Benchmark for BaCo2Ge2 (I4/mmm)

Lattice constant a: calculated: PBEsol 3.963 Å; r2SCAN 3.983 Å | measured: 4.086 Å (X-ray diffraction); 4.09 Å
Lattice constant c: calculated: r2SCAN 12.34 Å; PBEsol 11.97 Å | measured: 11.78 Å; 11.779 Å (X-ray diffraction)